First-principles data

tetragonal zircon VBiO₄ (I4₁/amd, tetragonal), biaxially strained by +1.2% in the (001) plane | GGA-PBE | energy relative to the unstrained cell: 1.859 meV/atom | mean in-plane stress, positive in tension: 1.793 GPa
PtCdSeTe (P4/mmm) | LDA (remark: doubtful: it includes the strain energy of another functional's geometry) | formation energy: -0.17 eV/atom
ZrSi₂O₆ (C2, monoclinic), [100] axis strained uniaxially by -1% | GGA-PBE | hole mass (harmonic mean over directions): 3.822 m_e | energy relative to the unstrained cell: 0.411 meV/atom | uniaxial stress, positive in tension: -0.696 GPa
SnGe2Se2Te (P3m1) | r²SCAN | calculated band gap: 0.45 eV
Ni3Cu (I4/mmm), -1.5% uniaxial strain along [110] | GGA-PBE | density of states within about 0.2 eV of the Fermi level: 1.263 states/eV per atom | mean Fermi velocity: 2.125 10⁵ m/s | spin polarisation near the Fermi level: -68.28 % | largest spin moment on one atom: 0.550 μB | energy relative to the unstrained cell: 1.843 meV/atom | uniaxial stress, positive in tension: -3.550 GPa
Cd₂AsI, ultrathin sheet | rSCAN (remark: doubtful) | ionization energy: 4.45 eV
ordered PdNiSi₀.₅Ge₁.₅ (Pm, monoclinic), [100] axis strained uniaxially by +3% | r²SCAN (remark: doubtful) | energy relative to the unstrained cell: 5.631 meV/atom
CdCaGeP₂ (P6₃mc, hexagonal), [112̄0] axis strained uniaxially by +1% | r²SCAN | energy relative to the unstrained cell: 0.607 meV/atom | uniaxial stress, positive in tension: 0.833 GPa
Ag₇Rh₃Eu₂ (P2/m, monoclinic) | PBE+U | largest spin moment on one atom: 6.730 μB
HfZrO4 (Pc), +0.75% uniaxial strain along [001] | GGA-PBEsol | longest distance from Hf to its first shell of neighbours: 2.232 Å | mean transverse strain: -0.159 %
ordered Hf₀.₂₅Zr₀.₂₅Ti₀.₅O₂ (Pmm2, orthorhombic), +4.5% shear, axes [001] and [010] | HSE | calculated band gap: 3.60 eV
L12 Ir₃Hf | PET-OMat-S (machine-learned potential) (remark: without LO-TO splitting) | highest zone-center phonon frequency: 170 cm-1
CeLi₂ (Fd3̄m, cubic) | GGA-PBEsol | density: 3.821 g/cm³ | mean distance to the nearest neighbour: 3.036 Å | lattice constant a: 8.120 Å | mean distance from the Ce site to its 16 nearest neighbours: 3.404 Å
Ni₄Pd₄CoFe₃ (Pmm2, orthorhombic), biaxially strained by +0.8% in the (001) plane | EAM (force field) | volume: 12.7 Å³/atom
beta-Si3N4 (P63/m), +2% biaxial strain in the (10-10) plane | r²SCAN | calculated smallest direct gap: 4.816 eV; vs measured: unstrained Si3N4 (cubic spinel, Fd-3m): band gap 4.8 eV (powder, soft X-ray absorption and emission spectroscopy)
FeLiPO₄ (I4̄, tetragonal) | GGA-PBE | density: 3.021 g/cm³ | mean distance to the nearest neighbour: 1.688 Å | lattice constant a: 4.361 Å | lattice constant c: 9.120 Å | shortest distance from Fe to another atom: 1.998 Å; vs measured: FeLiPO4 (triphylite, Pnma): density 3.6 g/cm³
Ca₂PBr (P6̄m2, hexagonal) | LDA | formation energy: -1.50 eV/atom
Sc₂YN₃ (P3̄m1, trigonal), [11̄00] axis strained uniaxially by +1.6% | r²SCAN | energy relative to the unstrained cell: 3.097 meV/atom | uniaxial stress, positive in tension: 5.397 GPa
ilmenite FeTiO₃ (R3̄, rhombohedral), [0001] axis strained uniaxially by -1% | PBE+U | largest spin moment on one atom: 3.592 μB; vs measured: unstrained FeTiO3 (R-3): ordered moment 4 μB (for Fe, approximate, neutron diffraction)
TiC₂O₆ (C222, orthorhombic) | GGA-PBE | volume: 11.6 Å³/atom
Fe₂Sb (P4/nmm, tetragonal) | GGA-PBEsol | net magnetic moment: 1.60 μB/atom
PdMnTe₂ (P3̄m1, trigonal) | GGA-PBEsol | density of states within about 0.2 eV of the Fermi level: 0.529 states/eV per atom | spin polarisation near the Fermi level: 13.40 % | largest spin moment on one atom: 3.494 μB
spinel Cr₂CdS₄, ferromagnetic configuration | GGA-PBEsol | largest spin moment on one atom: 2.712 μB; vs measured: Cr2CdS4 (normal cubic spinel, Fd-3m): ordered moment 3 μB (single crystal, for Cr, 2 K, SQUID magnetometry)
ordered Zr₀.₇₅Ti₀.₂₅Si (Pm, monoclinic), [010] axis strained uniaxially by -1% | r²SCAN | lattice constant a: 5.256 Å | lattice constant b: 3.716 Å | lattice constant c: 6.929 Å | density: 5.324 g/cm³ | mean distance to the nearest neighbour: 2.562 Å | shortest distance from Si to its first shell of neighbours: 2.424 Å